Simulation summary

When zircon (ZrSiO₄) is calculated with r²SCAN0 (remark: of the electrons alone, at long wavelengths), the RI is 1.88 and the optical birefringence is 0.0497. In experiments on ZrSiO4 (I41/amd), the refractive index is 1.923 (zircon, at 589 nm, approximate) and the size of the birefringence is 0.055 (zircon, at 589 nm). When spinel CdCr₂S₄ is calculated with PBEsol+U (remark: of the electrons alone, at long wavelengths, on the crystal relaxed again in that, with a U of 2.8 eV on Cr), the RI is 3.06 and the optical birefringence is 0.000. Measurements on CdCr2S4 (Fd-3m) find a refractive index of 2.97 (polycrystal, at 1500 nm, hot-pressed). When MgGa2S4 (C2/c) is calculated with HSE06+D3 (remark: of the electrons alone, at long wavelengths), the RI is 2.27 and the optical birefringence is 0.0545. When La2Ti2O7 (P21) is calculated with r²SCAN+D3 (remark: of the electrons alone, at long wavelengths), the RI is 2.28 and the optical birefringence is 0.108. When triclinic TlSbS₂ is calculated with r²SCAN+D3 (remark: of the electrons alone, at long wavelengths), the RI is 3.01 and the optical birefringence is 0.591. We ran DFT (PBE) on monoclinic BaTi₅O₁₁ (#14) (remark: of the electrons alone, at long wavelengths) and found that its RI is 2.42 and its optical birefringence is 0.0709. When scheelite-type BaMoO4 (I41/a) is calculated with B3LYP (remark: of the electrons alone, at long wavelengths), the RI is 1.78 and the optical birefringence is 0.0111. When rock salt KBr (#225) is calculated with HSE06+D3 (remark: of the electrons alone, at long wavelengths), the RI is 1.58 and the optical birefringence is 0.000. When it is measured, the refractive index is 1.559 (NaCl type, at 589 nm, 291 K). We ran PBE+D3 on rock-salt CaO (Fm-3m) (remark: of the electrons alone, at long wavelengths) and found that its RI is 1.95 and its optical birefringence is 0.000. In experiments on it, the refractive index is 1.838 (cubic, at 589 nm, 298 K). We ran revPBE on ZnAl₂O₄ spinel (remark: of the electrons alone, at long wavelengths) and found that its RI is 1.87 and its optical birefringence is 0.000. Measurements on ZnAl2O4 (Fd-3m) find a refractive index of 1.782 (spinel, at 589 nm). We ran DFT (r2SCAN) on scheelite-type NaIO4 (I41/a) (on the r2SCAN+D4 structure) (remark: of the electrons alone, at long wavelengths) and found that its RI is 1.74 and its optical birefringence is 0.0492. When NaIO4 (I41/a) is measured, the refractive index is 1.743 (powder, at 589 nm, along c, grain immersion in white light). We ran HSE06+D3 on X2-Y2SiO5 (C2/c) (remark: of the electrons alone, at long wavelengths) and found that its RI is 1.78 and its optical birefringence is 0.0241. In the lab, it shows a refractive index of 1.8 (monoclinic C, single crystal). When triclinic BaZnP₂O₇ (#2) is calculated with DFT (PBEsol) (remark: of the electrons alone, at long wavelengths), the RI is 1.75 and the optical birefringence is 0.0594. We ran r²SCAN with independent particles and HSE06's gap, at long wavelengths on B1 BaO (on the r2SCAN structure) and found that its RI is 1.92 and its optical birefringence is 0.000. In the lab, it shows a refractive index of 1.98 (at 589.3 nm, 293 K). When 2H-MoSe₂ is calculated with revPBE (remark: it relaxed far from the starting structure; of the electrons alone, at long wavelengths), the RI is 2.93 and the optical birefringence is 1.87. In experiments on it, the refractive index is 3.26 (2H, at 400 nm, Kramers-Kronig reflectivity) and the size of the birefringence is 1.44 (layered, uniaxial, at 1550 nm, optically negative, spectroscopic ellipsometry). We ran r²SCAN+U with independent particles and G0W0's gap, at long wavelengths on ilmenite CoTiO₃ (on the r2SCAN+U structure) and found that its RI is 2.44 and its optical birefringence is 0.156.